Calculated properties

compound & space group & case & method & result & measured \\
\hline
Ba2BiTaO6 & Pmm2, #25 & - & PBE & calculated min. direct gap 2.358 eV & Ba2BiTaO6 (R-3): band gap 3.2 eV (film, 40 nm, optical absorption) \\
CuZn2O3 & R3, #146 & at p = 5 GPa & LAK & magnetization M 0.17 μB per atom & - \\
SnGe4SeTe4 & Cm, #8 & - & LDA & calculated min. direct gap 0.589 eV & - \\
LiMnSeTe & Cm, #8 & +3% axial strain in the [100] direction & PBEsol & lattice parameter a 7.998 Å; unit-cell parameter b 3.291 Å; c-axis length 8.088 Å; theoretical density 4.596 g/cc; mean distance to the closest neighbouring atom 2.513 Å; minimum first-shell coordination distance d_min of Se 2.446 Å & - \\